Simulation summary

* SnAl₂GeO₆ in R3, No. 146, (0001)-plane biaxial strain: +2.4%: DFT-PBEsol strain normal to the (0001) plane -1.312 %
* 1T-titanium diselenide in P3̄m1, No. 164: PBE+D3(BJ) (remark: doubtful) Drude plasma energy (along c) 2.110 eV [measured: plasma energy = 0.992 eV (single crystal, in the basal plane, 300 K, Drude-Lorentz fit to infrared reflectance)]
* TaVMoO₈ in Cm, No. 8, P = 5 GPa: DFT-r2SCAN volume 13.0 Å³/atom
* InGaSb₂ in P3m1, No. 156, (0001)-plane biaxial strain: -1%: DFT (LDA) (remark: without LO-TO splitting) highest zone-center phonon 214 cm-1